DFT results

| Compound | Space group | Case | Method | Remark | Result | experimental value |
|---|---|---|---|---|---|---|
| Rb2MgHF3 | Immm | - | r2SCAN+rVV10 | - | atomic volume 15.9 Å3/atom | - |
| Ir4BiAs3S4 | R3 | - | PBEsol | - | heat of formation -0.52 eV atom⁻¹ | - |
| Cs2SiH6 | P-3m1 | - | PET-MAD-S 1.6 (machine-learned potential) | doubtful: it relaxed to a cell whose proportions differ from the given one's by over 8% | B$_{0}$ 17 GPa | - |
| M-fergusonite NbO$_{4}$Sm | - | - | PBEsol | - | calculated band-gap energy 0.00 eV | band gap 4.95 eV (monoclinic fergusonite, powder, UV-vis diffuse reflectance) |
| CdSnBi2 | I-42d | neutral Sn-on-Cd antisite, 32-atom cell, from the pure elements | r2SCAN | doubtful | formation enthalpy 0.60 eV | - |
| InNbZr$_{2}$(110) surface | P4/mmm, #123 | 12.4-Å-thick slab | r2SCAN | - | ⟨d$_{NN}$⟩ 2.940 Å; geometric slab thickness excluding atomic radii 10.24 Å; shortest interatomic distance d$_{min}$ 2.836 Å | - |
| ordered GeMgSe$_{1.5}$Te$_{0.5}$ | Cm, #8 | - | B3LYP | - | 50th-percentile optical transition energy 3.984 eV | - |
| AuBaGeIn$_{2}$(100) surface | I4mm, #107 | 4.7-Å-thick slab | HSEsol | - | WF 3.68 eV | - |
| Hf$_{2}$N$_{3}$Zr$_{2}$ | Cm, #8 | - | MS0 | - | D(E) averaged from about 0.4 eV below to about 0.4 eV above E$_{F}$ 0.425 states/eV per atom | - |
| Ti3Ta2Nb2N7 | Cm | - | HSE03 | - | D(E) averaged from about 0.4 eV below to about 0.4 eV above E$_{F}$ 0.413 states/eV per atom | - |
| Al$_{2}$Ni$_{2}$Zn(0001) surface | P$\bar{3}$m1, #164 | 9.7-Å-thick slab | HSE06 | doubtful | WF 4.36 eV | - |
| NbSe$_{4}$Te$_{4}$W$_{3}$ | P3m1, #156 | neutral Vac$_\text{Te}$ defect (site 3 of 4), pure-element reservoirs, 36-atom supercell | BEEF-vdW | doubtful: it includes the strain energy of another functional's geometry | formation enthalpy 1.57 eV | - |
| C$_{2}$SbSc$_{4}$Te | P$\bar{6}$m2, #187 | neutral Sb$_\text{Sc}$ defect (site 2 of 2), pure-element reservoirs, 32-atom supercell | PBEsol | - | formation enthalpy 3.35 eV | - |
| O$_{4}$SnSr$_{2}$ | P4$_{2}$/ncm, #138 | Ru$_\text{Sr}$ defect, on 1 of 8 sublattice sites | EV93 | - | calculated gap between the highest occupied and lowest unoccupied levels 0.627 eV | - |
| Cs$_{2}$NiPo$_{2}$ | Immm, #71 | - | r2SCAN | - | atomic volume 40.1 Å3/atom | - |
| AlInSi$_{2}$Sr$_{3}$(010) surface | Imm2, #44 | 9.5-Å-thick slab | LDA | - | WF 2.22 eV | - |